First-principles data

WMoSSe3 (space group P21/m, no. 11) / vdW-DF2 / calculated smallest direct gap: 1.206 eV
CrV3C2N2 (space group P-6m2) / MACE-MPA-0 (machine-learned potential) / shear modulus (Hill average): 115.7 GPa / Young's modulus (Hill average): 305.4 GPa / elastic constant C11: 416.7 GPa / elastic constant C12: 184.0 GPa / elastic constant C13: 195.3 GPa / elastic constant C33: 600.3 GPa
SrCd5 (space group F-43m, no. 216) / DFT-PBEsol (remark: without LO-TO splitting) / highest zone-center phonon: 175 cm⁻¹
Ru5Co2Ni (space group R-3m, no. 166) / DFT-r2SCAN / lattice constant a: 4.188 Å / lattice constant c: 20.56 Å / density: 10.87 g/cm³ / mean distance to the nearest neighbour: 2.521 Å
double perovskite Sr2AlTaO6, +2% [110] uniaxial strain / DFT-r2SCAN / density: 6.648 g/cm³ / mean distance to the nearest neighbour: 2.090 Å / shortest distance from Sr to its first shell of neighbours: 2.748 Å / longest distance from Sr to its first shell of neighbours: 2.811 Å / mean transverse strain: -0.440 %
LiYbGa (space group P-6m2, no. 187) / MACE-MPA-0 (machine-learned potential) / volume: 23 Å³ per atom
MgCdZn4O6 (space group P3, no. 143) / GW (G0W0 from r²SCAN) / calculated band gap: 2.5 eV
MoRuCo (space group P63/mmc, no. 194), constrained to the TaRuCo lattice / DFT-PBEsol (remark: doubtful: the average over energy may be far from the value at the Fermi level itself, and can even change the other way) / density of states within about 0.2 eV of the Fermi level: 0.715 states/eV per atom
B-type Y2O3, (010) plane strained biaxially by +1.5% / evGW0@PBEsol / calculated smallest direct gap: 5.988 eV; vs experiment: unstrained Y2O3 (Ia-3): optical gap = 5.61 eV (polycrystal, Tauc analysis of the UV absorption edge)
Mg2GeO4 (space group I-42d), +3% biaxial strain in the (001) plane, other dimensions held / DD-r²SCANH / calculated band gap: 6.7 eV; vs experiment: Mg2GeO4 (spinel, Fd-3m): optical gap = 5.1 eV (film, spectroscopic ellipsometry)
Co9AgCu2 (space group P-1), P-1 order with 50% unlike pairs / DFT-PBEsol / formation energy: 0.2 eV per atom
Re3VS4Te4 (space group R3m) / MACE-MPA-0 (machine-learned potential) / lowest optical phonon at the zone centre (negative if imaginary): 69.39 cm⁻¹
Ti6CoAu (space group I4/mmm, no. 139) / DFT-PBEsol / bulk modulus: 142 GPa
Co3Al2Si (space group P-3m1, no. 164) / DFT (LDA) / volume: 11 Å³ per atom
Sc3GaAl3N7 (space group R3m, no. 160), +1% [1-100] uniaxial strain / PET-MAD-S 1.6 (machine-learned potential) / energy relative to the unstrained cell: 1.190 meV/atom / uniaxial stress, positive in tension: 3.837 GPa
Ta3Pt3Cu4 (space group P3m1) / DFT-PBEsol / density of states within about 0.2 eV of the Fermi level: 0.566 states/eV per atom
Li2MgCdAs2 (space group P-4m2, no. 115) / sX-LDA / calculated band gap: 1.3 eV
ScB2 (space group Cmcm) / DFT-PBEsol / formation energy: -0.4 eV per atom; vs experiment: ScB2 (P6/mmm): formation enthalpy = -63.3 kcal/mol, or -0.915 eV/atom (298 K)
InGa2Al3As6 (space group P3m1, no. 156), -0.8% [11-20] uniaxial strain / DFT-HSE06 (remark: doubtful: the cell may not be fully relaxed) / energy relative to the unstrained cell: 0.672 meV/atom / uniaxial stress, positive in tension: -1.127 GPa
In2BiSb (space group P21/m, no. 11), (100) plane strained biaxially by +1.5% / MS-PBEl / density of states within about 0.2 eV of the Fermi level: 0.362 states/eV per atom
C2H5O3Re (space group P21/c, no. 14), at a pressure of 3 GPa / rVV10 (remark: doubtful: two programs disagree under rVV10) / hole mass (harmonic mean over directions): 4.700 m_e
lithium niobate-type MgTiO3, +1.5% [1-100] uniaxial strain / DD-RSH-CAM / calculated smallest direct gap: 6.827 eV; vs experiment: unstrained MgTiO3 (geikielite, R-3): band gap = 3.7 eV
Ga2Si2O7 (space group C2/m, no. 12), -3.6% axial strain along [001] at fixed cross-section / DFT-r2SCAN / hole mass (harmonic mean over directions): 1.520 m_e / energy relative to the unstrained cell: 15.54 meV/atom / uniaxial stress, positive in tension: -12.98 GPa
Ga2AlBN4 (space group P-6m2) / DFT-r2SCAN / volume: 10 Å³ per atom
MgNi2Te3 (space group P6322, no. 182), (0001) plane strained biaxially by +0.8% / PBEsol+SOC / volume: 20 Å³ per atom
SrBi2S4 (space group R-3m) / N12-SX / calculated smallest direct gap: 1.935 eV
Rb2SrCdSb2 (space group P-4m2, no. 115) / DFT-PBEsol / formation energy: -0.6 eV per atom
CoPt2Cu (space group P4/mmm) / EAM (force field) / bulk modulus: 214 GPa
A15 V3Ge (space group Pm-3n), +1.8% shear strain between [110] and [001] / DFT-r2SCAN / density of states within about 0.2 eV of the Fermi level: 1.401 states/eV per atom / energy relative to the unstrained cell: 0.523 meV/atom / shear stress: 0.839 GPa
Ga5AlP3As3 (space group P3m1) / DFT-r2SCAN / lattice constant a: 3.934 Å / lattice constant c: 19.27 Å / density: 4.457 g/cm³ / mean distance to the nearest neighbour: 2.394 Å
AgAuIn3 (space group P2/m, no. 10) / DFT-PBEsol / volume: 22 Å³ per atom
Mn3CoNi12 (space group P4/mmm) / SevenNet-0 (machine-learned potential) / elastic constant C44: 77.67 GPa / Poisson's ratio (Hill average): 0.347 / longitudinal speed of sound in a polycrystal: 5.486 km/s / transverse speed of sound in a polycrystal: 2.654 km/s / elastic Debye temperature: 397.3 K